corundum (Al2O3) by HSE06+D3 -> electronic dielectric constant 3.03 [experiment: electronic permittivity = 3.1 (single crystal, 300 K)]
BaZnF4 in Cmc21 by HSE06+D3 -> electronic dielectric constant 2.32
bismuthinite (Bi2S3), lattice parameters and atomic positions from r2SCAN+rVV10 by PBEsol (remark: on the structure from r²SCAN+rVV10) -> electronic dielectric constant 14.0 [experiment: electronic permittivity = 10.9 (orthorhombic)]
cubic perovskite RbCoF3 by PBE -> electronic dielectric constant 3.09 [experiment: electronic permittivity = 2.18 (infrared reflectivity fit)]
beta-CdP2 in P43212 by HSE06 -> electronic dielectric constant 8.15 [experiment: CdP2 (tetragonal): electronic permittivity = 8.1 (single crystal, in the basal plane, 300 K, infrared reflectivity oscillator fit)]
orthorhombic I in Cmce by r2SCAN0 -> electronic dielectric constant 5.68
cubic BaF2 in Fm-3m by r2SCAN+D3 -> electronic dielectric constant 2.28 [experiment: electronic permittivity = 2.12 (295 K, infrared reflectivity)]
Ba3Sr2Ti5O15 in C2/m by BLYP -> electronic dielectric constant 6.52
barite-type KClO4 by HSE06+D3 -> electronic dielectric constant 2.15
ZnCr2O4 in Fd-3m by PBE+U -> electronic dielectric constant 5.14
ZnSe by revPBE -> electronic dielectric constant 7.24 [experiment: electronic permittivity = 5.9]
BaTe4O9 in C2/c by B3LYP -> electronic dielectric constant 3.66
spinel ZnGa2O4 in Fd-3m by PBEsol -> electronic dielectric constant 4.25 [experiment: electronic permittivity = 3.78 (single crystal, infrared ellipsometry)]
siderite (FeCO3) by revPBE+D3 (remark: D3 may have made this false) -> electronic dielectric constant 6.54
tellurantimony (Sb2Te3) by HSE06 -> electronic dielectric constant 25.9 [experiment: electronic permittivity = 51 (in the basal plane)]
thortveitite-type Mn2P2O7 by RPBE -> electronic dielectric constant 3.33
CsCl-type TlCl by r2SCAN0 -> electronic dielectric constant 4.57 [experiment: electronic permittivity = 5.19]
MgO by r2SCAN0 -> electronic dielectric constant 2.84 [experiment: electronic permittivity = 2.95 (square of refractive index)]
Bi12GeO20 in I23, r²SCAN-relaxed geometry by r2SCAN with independent particles and r2SCAN's gap -> electronic dielectric constant 5.84
Bi2ZnB2O7 in Pba2 by r2SCAN0 -> electronic dielectric constant 3.89
double perovskite Ba2YbTaO6 by PBEsol+U (remark: on the crystal relaxed again in that, with a U of 5.4 eV on Yb) -> electronic dielectric constant 4.80
CaO, r²SCAN-relaxed geometry by r2SCAN with independent particles and HSE06's gap -> electronic dielectric constant 3.30 [experiment: electronic permittivity = 3.28 (NaCl type)]
gamma-CuBr in F-43m by r2SCAN0 -> electronic dielectric constant 3.96 [experiment: electronic permittivity = 4.08 (zincblende)]
alpha-BiTaO4 by PBEsol -> electronic dielectric constant 5.98
MnNb2O6 in Pbcn by PBE0 -> electronic dielectric constant 4.70
Ba3V4O13 in C2/c by HSE06+D3 -> electronic dielectric constant 3.22
2H-MoSe2 in P63/mmc by r2SCANh -> electronic dielectric constant 11.6 [experiment: electronic permittivity = 17.1 (2H, in the basal plane, infrared reflectivity)]
CdCr2S4 thiospinel by B3LYP -> electronic dielectric constant 7.44 [experiment: electronic permittivity = 7.6 (polycrystal, 295 K, far-infrared spectra)]
orthorhombic LaGaO3 in Pnma, on the r2SCAN+D4 structure by r2SCAN -> electronic dielectric constant 4.63
baryte (BaSO4), lattice parameters and atomic positions from r2SCAN+rVV10 by r2SCAN -> electronic dielectric constant 2.76
CaFeSi2O6 in C2/c by PBE0 -> electronic dielectric constant 2.99
hambergite (Be2(BO3)(OH)) by r2SCAN0 -> electronic dielectric constant 2.45